First-principles data

WMoSi4 (P2) was studied in PBEsol, where its minimum first-shell distance around Si equals 2.548 Å and its maximum first-shell Si–neighbour separation r_max equals 2.676 Å. CdZn6O7 (Imm2) (+2.4% biaxial strain in the (010) plane, other dimensions held) was studied in PBEsol (remark: doubtful: the gap is so narrow that the bands may be inverted), where its harmonic average of the effective mass of holes over crystal directions equals 0.186 m₀. InGa₇P₈ (P3m1) (+2% (0001) biaxial strain) was studied in PET-OMat-S (machine-learned potential), where its E_strain equals 8.878 meV/atom and its average in-plane stress (tensile positive) equals 3.127 GPa. Co₁₂Zn₂Sb₃P₄ (P-6) was studied in PBE, where its mean atomic volume equals 13 Å³/atom. rock-salt CsF (Fm-3m) (at 1 GPa) was studied in HSE06@PBE, where its theoretical minimum direct band gap equals 7.675 eV. 1T-MoS₂ was studied in rev-vdW-DF2, where its average DOS within approximately ±0.2 eV of the Fermi level equals 0.420 states/eV per atom. Within PBEsol, CuFeSeTe (R3m) is found to have a mean atomic volume of 18 Å³/atom. SnCoGe (Pbca) was studied in PBE, where its unit cell dimension a equals 6.239 Å, its b equals 6.279 Å and its c-axis length equals 11.56 Å. Ge₄SSe₃ (Pm) was studied in rev-vdW-DF2, where its average electron effective mass equals 0.24 m₀. Mo₃InTe₃ (P6₃/m) was studied in LDA (remark: without LO-TO splitting), where its ω_max(Γ) equals 274 cm^-1. Sr₂LaRuO₆ (R-3) (+1.5% (11-20) biaxial strain) was studied in PBE, where its c-axis length equals 14.42 Å, its D_calc equals 5.532 g/cm3, its average nearest-neighbor distance equals 2.133 Å, its minimum first-shell distance around O equals 1.979 Å, its maximum first-shell O–neighbour separation r_max equals 1.996 Å and its out-of-plane strain ε_⊥ for the (11-20) orientation equals -1.306 %. Within PBE, full-Heusler Co₂VSi (remark: doubtful) is found to have a mean atomic volume of 11 Å³/atom. Within PET-OMat-S (machine-learned potential), InVCSn (P3m1) is found to have a formation enthalpy of 0.7 eV atom⁻¹. Within HSE06, an atomically thin sheet of WSSe (in-plane ε_xx = ε_yy = -0.75%) (remark: doubtful) is found to have an IP of 6.1 eV. Rb₅AgTe₃ (P-62m) (external pressure of 4 GPa) was studied in HSE06@PBE, where its theoretical band gap E_g equals 1.6 eV. SnSTe (P-3m1) was studied in optB88-vdW, where its average DOS within approximately ±0.2 eV of the Fermi level equals 0.527 states/eV per atom. CsRbAgInCl6 (F-43m) was studied in PBEsol, where its theoretical minimum direct band gap equals 0.762 eV. Within TPSS, NiSbSe₄ (P2/m) (+2.25% (001) biaxial strain) is found to have an average DOS within approximately ±0.2 eV of the Fermi level of 0.465 states/eV per atom. MgGeN₂ (P3m1) (+0.5% (0001) biaxial strain) was studied in PBEsol (remark: doubtful), where its minimum first-shell distance around N equals 1.760 Å. PbSn4S5 (I4/mmm) was studied in SevenNet-l3i5 (machine-learned potential), where its formation enthalpy equals -0.4 eV atom⁻¹. WMoN₂ (P3m1) was studied in AM05, where its elastic constant C33 equals 681.4 GPa and its elastic constant C44 equals 47.03 GPa. Sc₂GaN₃ (P-3m1) was studied in LDA, where its theoretical band gap E_g equals 0.7 eV. PtNiSi₂ (Pmn2₁) ([010] axis strained uniaxially by -3%) was studied in PBE, where its mean atomic volume equals 14 Å³/atom. Within PBE+D3(BJ), GeSSe (P3m1) (ε_biax = -2.4% in the (0001) plane, all other strains zero) is found to have an average nearest-neighbor distance of 2.452 Å, a minimum first-shell distance around Se of 2.516 Å and a maximum first-shell Se–neighbour separation r_max of 2.516 Å. orthorhombic NiGe (Pnma) was studied in SCAN, where its average DOS within approximately ±0.2 eV of the Fermi level equals 0.282 states/eV per atom. Within PBE, NaAsSe₂ (R-3m) is found to have a mean atomic volume of 24 Å³/atom. In experiments on NaAsSe2 (Pc), the volume is 25.47 Å³/atom (100 K, diffraction). CrFeSb₂ (P-3m1) was studied in optB88-vdW (remark: doubtful: it includes the strain energy of another functional's geometry), where its formation enthalpy equals 0.1 eV atom⁻¹. alpha-Pt₂Si (+2.4% (110) biaxial strain) was studied in vdW-DF, where its mean atomic volume equals 17 Å³/atom. As measured, unstrained Pt2Si (I4/mmm) has a volume of 15.49 Å³/atom (diffraction). Li4AsH (I41/a) was studied in AM05, where its harmonic average of the effective mass of holes over crystal directions equals 0.999 m₀. Within MACE-MPA-0 (machine-learned potential), Sr₂BiNbO₆ (I4/m) (external pressure of 7.5 GPa) is found to have a mean atomic volume of 15 Å³/atom. Within LDA+U, CrTaO₄ (I4₁md) (+3% (001) biaxial strain) is found to have a largest atomic spin magnetic moment of 2.815 μB. PbO (Pmn2₁) was studied in PBE+D3(BJ), where its D_calc equals 9.821 g/cm3, its average nearest-neighbor distance equals 2.253 Å and its unit cell dimension a equals 3.533 Å. In experiments on PbO (phase not stated), the density is 9.13 g/cm³.